DFT results

When substitutional C on the N site in MnN4H8Cl2 in C2/m, monoclinic (site fraction 1/12) is calculated with HSE06 hybrid DFT, the theoretical largest spacing between adjacent energy levels near the Fermi level is 2.672 eV, the theoretical HOMO-LUMO gap is 2.672 eV, the M_tot per cell is 14 Bohr magnetons and the maximum site-projected spin moment is 4.503 Bohr magnetons. When substitutional F on the O site (site 1 of 2) in NaLa2TaO6 in R3, rhombohedral (site fraction 1/24) is calculated with HSE06 hybrid DFT, the theoretical largest spacing between adjacent energy levels near the Fermi level is 4.324 eV, the theoretical HOMO-LUMO gap is 1.526 eV, the M_tot per cell is 1 Bohr magnetons and the maximum site-projected spin moment is 0.350 Bohr magnetons. We ran HISS on In7AlP2Sb6 in Pm, monoclinic and found that its theoretical largest spacing between adjacent energy levels near the Fermi level is 0.269 eV and its theoretical HOMO-LUMO gap is 0.269 eV. When the neutral H interstitial in Ba2MgUO6 in Fm-3m, cubic (40 atoms/cell) is calculated with HSE06 hybrid DFT, the theoretical largest spacing between adjacent energy levels near the Fermi level is 1.797 eV, the theoretical HOMO-LUMO gap is 1.427 eV, the M_tot per cell is 1 Bohr magnetons and the maximum site-projected spin moment is 0.818 Bohr magnetons. When a neutral C vacancy in a sheet of CoC4N2H4Cl2 (26-atom cell) is calculated with HSE06 hybrid DFT (remark: doubtful), the theoretical largest spacing between adjacent energy levels near the Fermi level is 2.179 eV and the theoretical HOMO-LUMO gap is 2.179 eV. When In substituting for Zn in MgZnSi2O6 in C2/c (1 in 4) is calculated with mTASK, the theoretical largest spacing between adjacent energy levels near the Fermi level is 3.692 eV and the theoretical HOMO-LUMO gap is 1.601 eV. When AsS2 in P21, monoclinic is calculated with LC-ωPBE, the theoretical largest spacing between adjacent energy levels near the Fermi level is 6.882 eV and the theoretical HOMO-LUMO gap is 6.882 eV. When a neutral Cd-on-Pb antisite (site 1 of 3) in Pb3CdSSe3 in P1 (32-atom cell) is calculated with DD-RSH-CAM, the theoretical largest spacing between adjacent energy levels near the Fermi level is 1.397 eV and the theoretical HOMO-LUMO gap is 1.397 eV. We ran M06-2X on the neutral Te vacancy (site 2 of 2) in ScAgTe2 in P2/m, monoclinic (32 atoms/cell) and found that its theoretical largest spacing between adjacent energy levels near the Fermi level is 3.106 eV and its theoretical HOMO-LUMO gap is 3.106 eV. When hexagonal LiCdBO3 is calculated with HSE06 hybrid DFT, the theoretical largest spacing between adjacent energy levels near the Fermi level is 3.890 eV and the theoretical HOMO-LUMO gap is 3.890 eV. When P substituting for O (site 1 of 3) in BiBO3 in P21/c (1 in 24) is calculated with HSE12s, the theoretical largest spacing between adjacent energy levels near the Fermi level is 2.038 eV, the theoretical HOMO-LUMO gap is 1.628 eV, the M_tot per cell is 1 Bohr magnetons and the maximum site-projected spin moment is 0.308 Bohr magnetons. We ran DFT (PBEsol) on HfZrSn2S8 in C2/m, monoclinic and found that its theoretical largest spacing between adjacent energy levels near the Fermi level is 0.318 eV and its theoretical HOMO-LUMO gap is 0.318 eV. We ran DFT (PBEsol) on Cd4Se3Te in P-4m2, tetragonal and found that its theoretical largest spacing between adjacent energy levels near the Fermi level is 0.378 eV and its theoretical HOMO-LUMO gap is 0.378 eV. We ran HSE06 hybrid DFT on substitutional Ca on the Mg site in MgMo3S4 in P-1, triclinic (site fraction 1/4) and found that its theoretical largest spacing between adjacent energy levels near the Fermi level is 1.873 eV and its theoretical HOMO-LUMO gap is 1.873 eV. We ran LC-ωPBE on substitutional Se on the O site (site 7 of 8) in SrZrP2O8 in P-1, triclinic (site fraction 1/32) and found that its theoretical largest spacing between adjacent energy levels near the Fermi level is 10.08 eV and its theoretical HOMO-LUMO gap is 10.08 eV. We ran HSE06 hybrid DFT on the neutral Sb vacancy (6-fold site) in MnSb4Se7 in C2/m, monoclinic (36 atoms/cell) (remark: not the ground state; doubtful: the moment doesn't fit the electron count, so bands are partly filled on this k-mesh) and found that its theoretical largest spacing between adjacent energy levels near the Fermi level is 0.883 eV, its theoretical HOMO-LUMO gap is 0.000 eV, its M_tot per cell is 12.5 Bohr magnetons and its maximum site-projected spin moment is 4.382 Bohr magnetons. When Sb substituting for P (site 1 of 2) in SrV2P4O14 in P-1 (1 in 8) is calculated with HSE06 hybrid DFT (remark: doubtful), the theoretical largest spacing between adjacent energy levels near the Fermi level is 2.332 eV. We ran DD-r2SCANH on substitutional Cu on the Mn site in MnBiVO5 in P1, triclinic (site fraction 1/4) and found that its theoretical largest spacing between adjacent energy levels near the Fermi level is 2.973 eV, its theoretical HOMO-LUMO gap is 2.973 eV, its M_tot per cell is 4 Bohr magnetons and its maximum site-projected spin moment is 4.373 Bohr magnetons. When undoped MnBiVO5 (P-1) is measured, the band gap is 1.8 eV (powder, diffuse reflectance). When the neutral Sr vacancy in Sr2RuFeO6 in C2/m, monoclinic (40 atoms/cell) is calculated with HSE06 hybrid DFT, the theoretical largest spacing between adjacent energy levels near the Fermi level is 0.377 eV, the theoretical HOMO-LUMO gap is 0.000 eV, the M_tot per cell is 30 Bohr magnetons and the maximum site-projected spin moment is 4.108 Bohr magnetons. We ran DFT (PBEsol) on AgNiSO4F in P-1, triclinic and found that its theoretical largest spacing between adjacent energy levels near the Fermi level is 0.930 eV and its theoretical HOMO-LUMO gap is 0.930 eV. When cubic BaSnO3 in Pm-3m is calculated with HSE06 hybrid DFT, the theoretical largest spacing between adjacent energy levels near the Fermi level is 2.605 eV and the theoretical HOMO-LUMO gap is 2.605 eV. When it is measured, the band gap is 3.1 eV (perovskite). We ran HSE06 hybrid DFT on Pb substituting for Ga (site 1 of 2) in MnGa2S2Se2 in C2 (1 in 10) and found that its theoretical largest spacing between adjacent energy levels near the Fermi level is 1.347 eV, its theoretical HOMO-LUMO gap is 0.913 eV, its M_tot per cell is 24 Bohr magnetons and its maximum site-projected spin moment is 4.477 Bohr magnetons. We ran MS-B86bl on 2H-SiC in P63mc and found that its theoretical largest spacing between adjacent energy levels near the Fermi level is 2.491 eV and its theoretical HOMO-LUMO gap is 2.491 eV. Measurements on it find a band gap of 3.2 eV (2H). When InGa4P3As2 in I-4m2 is calculated with mTASK, the theoretical largest spacing between adjacent energy levels near the Fermi level is 1.997 eV and the theoretical HOMO-LUMO gap is 1.997 eV. We ran rVV10 on substitutional S on the Se site (next to 1 Bi and 2 Sb) in Bi3Sb3Se2Te7 in Cm, monoclinic (site fraction 1/6) and found that its theoretical largest spacing between adjacent energy levels near the Fermi level is 0.270 eV and its theoretical HOMO-LUMO gap is 0.270 eV. When the neutral Se vacancy (site 1 of 3) in Hf4S5Se3 in P3m1, trigonal (36 atoms/cell) is calculated with r2SCAN+D3(BJ) (remark: doubtful: the moment doesn't fit the electron count, so bands are partly filled on this k-mesh), the theoretical largest spacing between adjacent energy levels near the Fermi level is 0.605 eV and the theoretical HOMO-LUMO gap is 0.000 eV. We ran DFT (PBEsol) on substitutional Pb on the Tl site (site 1 of 2) in Tl2HgGeBr6 in R3, rhombohedral (site fraction 1/6) and found that its theoretical largest spacing between adjacent energy levels near the Fermi level is 0.605 eV and its theoretical HOMO-LUMO gap is 0.000 eV. We ran HSE06 hybrid DFT on substitutional Br on the Se site (site 3 of 4) in MgZnSSe in Pm, monoclinic (with 25% bromine) and found that its theoretical largest spacing between adjacent energy levels near the Fermi level is 2.515 eV and its theoretical HOMO-LUMO gap is 0.000 eV. When substitutional Bi on the Mo site in Mg2Mo3O8 in P63mc, hexagonal (site fraction 1/6) is calculated with DFT-LDA, the theoretical largest spacing between adjacent energy levels near the Fermi level is 0.427 eV and the theoretical HOMO-LUMO gap is 0.000 eV. We ran HSE06 hybrid DFT on substitutional Pb on the Sc site in CaScAuTe3 in P21/m, monoclinic (site fraction 1/4) and found that its theoretical largest spacing between adjacent energy levels near the Fermi level is 0.676 eV and its theoretical HOMO-LUMO gap is 0.000 eV. When substitutional Al on the Rh site in CuRhF6 in R-3, rhombohedral (site fraction 1/4) is calculated with r2SCAN meta-GGA, the theoretical largest spacing between adjacent energy levels near the Fermi level is 1.603 eV and the theoretical HOMO-LUMO gap is 0.033 eV. When the neutral Cd vacancy in CuCd2GaTe4 in I-42m, tetragonal (32 atoms/cell) is calculated with BEEF-vdW, the theoretical largest spacing between adjacent energy levels near the Fermi level is 0.539 eV and the theoretical HOMO-LUMO gap is 0.000 eV.